GFN1-xTB (tight binding) run on Pb₆SSe₄Te (P3m1), -2.4% biaxial strain parallel to (0001) finished: average volume per atom = 26 Å³/atom
PET-MAD-S 1.6 (machine-learned potential) run on γ-ZrH (P42/mmc), +0.8% biaxial strain in the (001) plane finished: average volume per atom = 13 Å³/atom [expt.: unstrained ZrH (P42/mmc): volume 13.01 Å³/atom (diffraction)]
HSE06 run on Mg₅Se₄Te₂Zn (P3m1) finished: average volume per atom = 28 Å³/atom
MACE-MPA-0+D3(BJ) (machine-learned potential) run on alpha-CF4 (C2/c), +1.5% biaxial strain in the (001) plane finished: average volume per atom = 15 Å³/atom [expt.: unstrained CF4 (C2/c): volume 13.28 Å³/atom (diffraction)]
PET-OMat-S (machine-learned potential) run on CaIn₆Sc (P4/mmm) finished: average volume per atom = 25 Å³/atom
r2SCAN+SOC run on Zr3AlTe (Cmcm) finished: average volume per atom = 25 Å³/atom
r2SCAN run on IrMo (Pnma), -1% axial strain in the [001] direction finished: average volume per atom = 15 Å³/atom [expt.: unstrained IrMo (Pmma): volume 14.64 Å³/atom (diffraction)]
mBEEF run on lonsdaleite (carbon) finished: average volume per atom = 6 Å³/atom [expt.: volume 5.66 Å³/atom (diffraction)]
PET-OMat-S (machine-learned potential) run on AlMoNb₂ (Fm3̄m) finished: average volume per atom = 17 Å³/atom
HSE06 run on Au2InSn (P4/mmm) finished: average volume per atom = 21 Å³/atom
r2SCAN run on N₇Nb₂Ti₃V₂ (R3m), +1.5% biaxial strain parallel to (0001) finished: average volume per atom = 10 Å³/atom
r2SCAN run on Mo2GaC (R3m) finished: average volume per atom = 13 Å³/atom